{"formula": "rhombohedral antimony", "case": "biaxial ε∥ = +2%, (0001) plane", "xc": "MACE-MPA-0 (machine-learned potential)", "remark": "without LO-TO splitting", "highest-frequency Γ mode without LO–TO splitting [cm^-1]": 157, "experiment": "unstrained Sb (R-3m): highest zone-centre phonon = 155.8 cm⁻¹ (single crystal, 7 K, femtosecond pump-probe reflectivity)"}
{"formula": "1T-titanium diselenide", "case": "external pressure of 2 GPa", "xc": "vdW-DF-C09", "remark": "without LO-TO splitting", "highest-frequency Γ mode without LO–TO splitting [cm^-1]": 320}
{"formula": "trigonal ordered Hg₀.₅Zn₀.₅S₀.₅Se₀.₅", "sg": "P3m1", "case": "biaxial ε∥ = -0.8%, (0001) plane", "xc": "DFT-PBEsol", "remark": "without LO-TO splitting", "highest-frequency Γ mode without LO–TO splitting [cm^-1]": 314}
{"formula": "molybdenum diselenide", "case": "freestanding sheet, +2% in-plane biaxial strain", "xc": "DFT (r2SCAN)", "remark": "without LO-TO splitting", "highest-frequency Γ mode without LO–TO splitting [cm^-1]": 349}
{"formula": "PdTe2", "sg": "Pa-3", "xc": "DFT (LDA)", "remark": "without LO-TO splitting", "highest-frequency Γ mode without LO–TO splitting [cm^-1]": 178}
{"formula": "trigonal ZrSiC₂", "sg": "P3m1", "xc": "PET-OMAD-S (machine-learned potential)", "remark": "without LO-TO splitting", "highest-frequency Γ mode without LO–TO splitting [cm^-1]": 827}
{"formula": "trigonal ordered Cd₀.₅Hg₀.₅S₀.₇₅Se₀.₂₅", "sg": "P3m1", "case": "biaxial ε∥ = +2%, (101̄0) plane", "xc": "DFT (r2SCAN)", "remark": "without LO-TO splitting", "highest-frequency Γ mode without LO–TO splitting [cm^-1]": 279}
{"formula": "rhombohedral PdAu", "sg": "R3̄m", "xc": "EAM (force field)", "remark": "without LO-TO splitting", "highest-frequency Γ mode without LO–TO splitting [cm^-1]": 168}
{"formula": "GaAl3As4", "sg": "P-4m2", "xc": "DFT-PBE", "remark": "without LO-TO splitting", "highest-frequency Γ mode without LO–TO splitting [cm^-1]": 376}
{"formula": "trigonal InGa₂P₂As", "sg": "P3m1", "case": "external pressure of 6 GPa", "xc": "DFT (r2SCAN)", "remark": "without LO-TO splitting", "highest-frequency Γ mode without LO–TO splitting [cm^-1]": 388}
{"formula": "full-Heusler VFe₂Al", "xc": "SevenNet-l3i5 (machine-learned potential)", "remark": "without LO-TO splitting", "highest-frequency Γ mode without LO–TO splitting [cm^-1]": 357}
{"formula": "TaWS4", "case": "sheet, +1.2% biaxial strain in its plane", "xc": "DFT-PBE", "remark": "without LO-TO splitting", "highest-frequency Γ mode without LO–TO splitting [cm^-1]": 386}
{"formula": "rhombohedral Fe₂BiAsO₆", "sg": "R3", "xc": "PET-OMat-S (machine-learned potential)", "remark": "without LO-TO splitting", "highest-frequency Γ mode without LO–TO splitting [cm^-1]": 698}
{"formula": "cubic CsHgCl₃", "xc": "DFT-PBE", "remark": "without LO-TO splitting", "highest-frequency Γ mode without LO–TO splitting [cm^-1]": 190}
{"formula": "Ir3CuAl12", "sg": "Pmm2", "xc": "PET-OMat-S (machine-learned potential)", "remark": "without LO-TO splitting", "highest-frequency Γ mode without LO–TO splitting [cm^-1]": 433}
{"formula": "trigonal Sr₃Hf₂TaO₉", "sg": "P3̄m1", "xc": "SevenNet-0 (machine-learned potential)", "remark": "without LO-TO splitting", "highest-frequency Γ mode without LO–TO splitting [cm^-1]": 712}
{"formula": "SnOSe", "sg": "P213", "xc": "DFT-PBEsol", "remark": "without LO-TO splitting", "highest-frequency Γ mode without LO–TO splitting [cm^-1]": 453}
{"formula": "rhombohedral ordered Mg₀.₅Zn₀.₅Se", "sg": "R3m", "case": "external pressure of 3 GPa", "xc": "DFT-PBEsol", "remark": "without LO-TO splitting", "highest-frequency Γ mode without LO–TO splitting [cm^-1]": 318}
{"formula": "Be3La2P4", "sg": "P-6m2", "case": "-0.75% biaxial strain in the (0001) plane", "xc": "AM05", "remark": "without LO-TO splitting", "highest-frequency Γ mode without LO–TO splitting [cm^-1]": 734}
{"formula": "rhombohedral ordered K₀.₅Li₀.₅TaO₃", "sg": "R3", "case": "(0001) plane strained biaxially by +1.5%, remaining dimensions unchanged", "xc": "DFT-PBEsol", "remark": "without LO-TO splitting", "highest-frequency Γ mode without LO–TO splitting [cm^-1]": 930}
{"formula": "CdCl2-type NiCl2", "sg": "R-3m", "case": "-1.5% biaxial strain in the (0001) plane", "xc": "PBE+D3(BJ)", "remark": "without LO-TO splitting", "highest-frequency Γ mode without LO–TO splitting [cm^-1]": 265}
{"formula": "AlB2-type hafnium diboride", "case": "external pressure of 4 GPa", "xc": "DFT-PBEsol", "remark": "without LO-TO splitting", "highest-frequency Γ mode without LO–TO splitting [cm^-1]": 838}
{"formula": "cadmium iodide", "case": "freestanding sheet", "xc": "DFT-PBE", "remark": "without LO-TO splitting", "highest-frequency Γ mode without LO–TO splitting [cm^-1]": 138}
{"formula": "orthorhombic Ga₇P₆As", "sg": "Imm2", "xc": "GFN1-xTB (tight binding)", "remark": "without LO-TO splitting", "highest-frequency Γ mode without LO–TO splitting [cm^-1]": 341}